Crystal & Symmetry & Case & Theory & Remark & Volume [Å³/atom] & experiment \\
\hline
tetragonal Au$_{4}$NCl & I$\bar{4}$m2, No. 119 & - & PBEsol & - & 17.8 & - \\
trigonal Y$_{2}$Al$_{5}$BN$_{8}$ & P3m1, No. 156 & - & SevenNet-0 (machine-learned potential) & - & 11.9 & - \\
orthorhombic ordered Ta$_{0.25}$Nb$_{0.75}$C & Pmmm, No. 47 & -1.5% [001] uniaxial strain & MACE-MPA-0 (machine-learned potential) & - & 11.3 & - \\
tetragonal Rb$_{2}$CdSnBr$_{6}$ & P4/mmm, No. 123 & - & PBE & - & 37.6 & - \\
hexagonal YSi$_{2}$ & - & (0001) plane strained biaxially by +1% & PBEsol & - & 18.8 & unstrained YSi2 (P6/mmm): volume 17.71 Å³/atom (diffraction) \\
monoclinic Sn$_{2}$Si$_{2}$SO$_{7}$ & Cm, No. 8 & - & PBE & - & 13.5 & - \\
orthorhombic WReO$_{6}$ & Pmma, No. 51 & - & LDA & - & 11.7 & - \\
rhombohedral Sc$_{2}$Pt$_{8}$AlSb & R3m, No. 160 & at p = 3 GPa & PET-OMat-S (machine-learned potential) & - & 17.7 & - \\
orthorhombic VHfSi$_{2}$ & Pmmm, No. 47 & - & PET-MAD-S 1.6 (machine-learned potential) & - & 15.1 & - \\
rocksalt CrN & - & - & PBE & not the ground state & 8.9 & volume 8.92 Å³/atom (diffraction) \\
cubic SrTiO$_{3}$ & - & - & r²SCAN & - & 12.0 & volume 11.85 Å³/atom (diffraction) \\
rhombohedral IrCu & R$\bar{3}$m, No. 166 & - & PBE & - & 13.5 & - \\
CdPbSe2 & R-3m & - & PBEsol & - & 25.3 & - \\
monoclinic TaTiN$_{2}$ & Cm, No. 8 & - & r²SCAN & - & 12.6 & - \\
monoclinic AuAgIn$_{3}$ & C2, No. 5 & - & PBEsol & - & 22.5 & - \\
face-centered cubic Ni & - & - & LDA & - & 10.1 & volume 10.94 Å³/atom (293 K, diffraction) \\